Calculated properties

| Compound | Symmetry | System | Method | Remark | Formation energy from the elements [eV per atom] | observed |
|---|---|---|---|---|---|---|
| Ge2Sn4Se5Te | P3m1, trigonal | - | N12 | - | -0.30 | - |
| Mn2Fe3Ni5 | P4/mmm, tetragonal | - | DFT (PBEsol) | - | -0.01 | - |
| Pt5Al3 | Cmmm, orthorhombic | - | HSE06 hybrid DFT | - | -1.09 | Pt5Al3 (Pbam): formation enthalpy = -704 kJ/mol (quoted from the de Boer and Pretorius compilations) |
| AgPbSeF | P4/nmm, tetragonal | - | HSE06 hybrid DFT | doubtful: it includes the strain energy of another functional's geometry | -1.10 | - |
| VIrCoGa | F-43m, cubic | - | RPA@PBEsol | doubtful: it includes the strain energy of another functional's geometry | -0.41 | - |
| AgTeS2 | Pmn2_1, orthorhombic | - | HSE06 hybrid DFT | - | 0.02 | - |
| PbCdSTe | I-4m2 | - | DFT (PBEsol) | - | -0.33 | - |
| TiMo2NbTe8 | Pmm2, orthorhombic | - | vdW-DF2 | doubtful: it includes the strain energy of another functional's geometry | -0.12 | - |
| BiOF | - | sheet | r2SCAN meta-GGA | - | -1.91 | - |
| MgFePd6 | Cmmm, orthorhombic | - | r2SCAN meta-GGA | - | -0.31 | - |
| Ca3VN3 | Cmcm, orthorhombic | - | PET-OMat-S (machine-learned potential) | - | -1.11 | - |
| WSi7C8 | P3m1, trigonal | - | PET-OMat-S (machine-learned potential) | - | -0.12 | - |
| InB4P4Sb | Imm2, orthorhombic | - | mBEEF | doubtful: it includes the strain energy of another functional's geometry | -0.01 | - |
| ordered Hg0.4Mg0.6S0.8Se0.2 | R3m, rhombohedral | - | SevenNet-0 (machine-learned potential) | - | -0.86 | - |
| Au6InGe | I4/mmm, tetragonal | - | r2SCAN meta-GGA | - | -0.01 | - |
| Ba3Pd2Ag2 | Immm | - | DFT (PBEsol) | - | -0.36 | - |
| LiCuPb2Cl6 | R3, rhombohedral | - | MS1 | doubtful: it includes the strain energy of another functional's geometry | -1.12 | - |
| KMgCuTe2 | P2/c, monoclinic | - | r2SCAN meta-GGA | doubtful: it includes the strain energy of another functional's geometry | -0.80 | - |
| MgCuMo2O8 | P2 | - | DFT (PBEsol) | - | -1.95 | - |
| Sr2Mg5Si3 | P4mm | - | HSE06 hybrid DFT | doubtful: it includes the strain energy of another functional's geometry | -0.29 | - |
| CoPt4Ge3 | I4/mmm | - | DFT (PBEsol) | - | -0.16 | - |
| ScSe2 | Pmmn, orthorhombic | - | PET-OMAD-S (machine-learned potential) | - | -1.37 | - |
| ZrNb5Ir2 | P-4m2 | - | DFT-LDA | doubtful: it includes the strain energy of another functional's geometry | -0.41 | - |
| ordered Ga0.2Al0.8As | I-4m2, tetragonal | - | SCAN | - | -0.56 | - |
| ordered MgSe0.25S0.25Te0.5 | Ama2, orthorhombic | - | PET-MAD-S 1.6 (machine-learned potential) | - | -1.29 | - |
| BaGa2GeO6 | R3, rhombohedral | R3 order with 33% unlike pairs | MACE-MPA-0 (machine-learned potential) | - | -2.11 | - |
| CdInAsS | R3m | - | DFT (PBEsol) | - | -0.39 | - |
| Pb4SSeTe2 | C2/m | - | r2SCAN meta-GGA | - | -0.58 | - |
| Cu2In | C2/m, monoclinic | - | DFT (PBEsol) | - | 0.05 | Cu2In (η, P63/mmc): formation enthalpy = -0.0829 eV/atom |
| Ta4VCo5 | P4/mmm, tetragonal | - | MACE-MPA-0 (machine-learned potential) | - | -0.12 | - |
| Mn3Fe3Pt2Ni4 | P2/m, monoclinic | - | DFT (PBEsol) | - | -0.05 | - |
| Pd3Pt3Ge8 | Pm, monoclinic | Pm order with 50% unlike pairs | DFT (PBEsol) | - | -0.37 | - |